DFT-PBE run on rorisite (CaFCl) (space group P4/nmm), at 2.5 GPa finished: volume per atom = 17.1 Å³/atom; vs observed: CaFCl (P4/nmm) at ambient pressure: volume 17.23 Å³/atom (diffraction)
DFT (r2SCAN) run on tetragonal CrReBa2O6 (space group I4/mmm) finished: net spin moment = 0.00 μB/atom
PET-OMat-S (machine-learned potential) run on monoclinic GeHf3O8 (space group C2), +1.12% shear strain between [001] and [010] finished: strain energy per atom = 0.188 meV per atom, shearing stress = 0.221 GPa
DFT-PBE run on tetragonal ordered GaSb0.25As0.5P0.25 (space group P-42m), +3% biaxial strain in the (001) plane, other dimensions held finished: strain energy per atom = 16.70 meV per atom, ⟨σ∥⟩ (tension positive) = 3.537 GPa
DFT (r2SCAN) run on CsTlMnO2 (space group C2/m) finished: largest on-site spin moment = 4.320 μ_B
DFT-PBE run on Bi2Te3, sheet (remark: without LO-TO splitting) finished: highest phonon wavenumber at q = 0 (without LO–TO splitting) = 141 1/cm
SCAN run on orthorhombic Al3Cu2Rh (space group Fmm2) finished: N(E) within ~0.2 eV of EF = 0.355 states/eV per atom
DFT-PBE run on trigonal NbTi2N3 (space group P-3m1), -1.2% biaxial strain in the (0001) plane (remark: doubtful) finished: strain energy per atom = 3.680 meV per atom
PBE+D3(BJ) run on monoclinic GaAuCl4 (space group C2/m) (remark: doubtful) finished: hole eff. mass (directional harmonic avg.) = 3.205 m_0
DFT-PBEsol run on rock salt NdS, +1% biaxial strain in the (001) plane finished: net spin moment = 1.85 μB/atom
DFT-PBE run on tetragonal ordered ZnGe0.25Si0.75Sb2 (space group P-4) finished: ΔHf = 0.02 eV atom⁻¹
WC run on ilmenite-type NbNaO3 (space group R-3) (remark: doubtful: it includes the strain energy of another functional's geometry) finished: ΔHf = -2.58 eV atom⁻¹; vs observed: NbNaO3 (Pbcm): formation enthalpy -1315.9 kJ/mol (298 K)
PBEsol+D3(BJ) run on Zn2NCl (space group R3m), -2% biaxial strain in the (0001) plane finished: computed band gap = 0.00 eV; vs observed: unstrained Zn2NCl (Pna21): band gap 3.21 eV
DFT-PBE run on tetragonal Bi2AuTl (space group P4/mmm) finished: volume per atom = 27.8 Å³/atom
PBE+D3(BJ) run on SbTaSe4 (space group P-6m2), -3% biaxial strain in the (0001) plane finished: ε⊥ (normal to the (0001) plane) = 1.191 %
DFT (r2SCAN) run on trigonal AlGa2PAs2 (space group P3m1), +0.75% biaxial strain in the (11-20) plane finished: lowest optical-branch frequency at the BZ center (negative for an imaginary mode) = 61.18 1/cm, direction-averaged optical dielectric constant = 9.832, direction-averaged n(0) = 3.135
DFT-PBE run on monoclinic Zn2SnCuO4 (space group C2/m), +1.5% biaxial strain in the (001) plane, other dimensions held finished: N(E) within ~0.2 eV of EF = 0.217 states/eV per atom, strain energy per atom = 2.944 meV per atom, ⟨σ∥⟩ (tension positive) = 2.539 GPa
SevenNet-l3i5 (machine-learned potential) run on CoNiTe2 (space group P-3m1), -1% uniaxial strain along [0001] finished: strain energy per atom = 0.886 meV per atom, uniaxial stress (+ tensile, − compressive) = -1.576 GPa
PET-OMAD-S (machine-learned potential) run on cubic Hf4C3N (space group Pm-3m) finished: volume per atom = 12.0 Å³/atom
r2SCAN+rVV10 run on trigonal ZnPbSe2 (space group P3m1) finished: hole eff. mass (directional harmonic avg.) = 0.461 m_0
DFT-PBE run on orthorhombic ordered Hf0.5Ti0.5C (space group Cmmm) finished: ΔHf = -0.06 eV atom⁻¹
EAM (force field) run on TaW2 (space group Fmmm), +2.4% biaxial strain in the (001) plane, other dimensions held (remark: without LO-TO splitting) finished: highest phonon wavenumber at q = 0 (without LO–TO splitting) = 188 1/cm
DFT-PBEsol run on L12 FeNi3 (space group Pm-3m), +1.5% uniaxial strain along [001] finished: volume per atom = 10.7 Å³/atom; vs observed: unstrained FeNi3 (Pm-3m): volume 11.14 Å³/atom (diffraction)
DFT-PBEsol run on Ta2NbPO10 (space group Pmm2) finished: computed minimum direct band gap = 0.870 eV
HSE06@PBE run on tetragonal MgSO4 (space group I-4) finished: computed band gap = 7.45 eV
PET-OMat-S (machine-learned potential) run on LiFePO4 (space group R-3), +4.5% biaxial strain in the (0001) plane, other dimensions held (remark: not the ground state) finished: strain energy per atom = 28.39 meV per atom, ⟨σ∥⟩ (tension positive) = 7.718 GPa
WC run on rutile GeO2 (space group P42/mnm) finished: computed band gap = 1.51 eV; vs observed: band gap 4.68 eV (rutile, 10 K, optical absorption)
DFT (r2SCAN) run on rhombohedral HfGe4SiN8 (space group R3m), -1.6% biaxial strain in the (10-10) plane finished: strain energy per atom = 8.244 meV per atom, ⟨σ∥⟩ (tension positive) = -7.775 GPa
rSCAN run on Sr2AlNbO6 (space group P4/mmm) finished: volume per atom = 12.2 Å³/atom
DFT (LDA) run on tetragonal Ga2PN (space group P-4m2), at 2 GPa finished: computed band gap = 0.00 eV
DFT-PBE run on orthorhombic ordered CdS0.75Se0.25 (space group Pmm2), +1.6% biaxial strain in the (001) plane, other dimensions held finished: strain energy per atom = 4.503 meV per atom, ⟨σ∥⟩ (tension positive) = 1.619 GPa
DFT-PBE run on ZrWS4, sheet, on the lattice of WMoS4 finished: N(E) within ~0.2 eV of EF = 0.516 states/eV per atom